First-principles data

When γ-Y<sub>2</sub>Si<sub>2</sub>O<sub>7</sub> is calculated with an estimate of Ce³⁺'s light (PBEsol ΔSCF and a learned potential's force constants), the predicted Stokes shift ΔS of the Ce³⁺ activator is 0.24 eV and the estimated FWHM of each of the two Ce³⁺ emission bands at 300 K is 202 meV.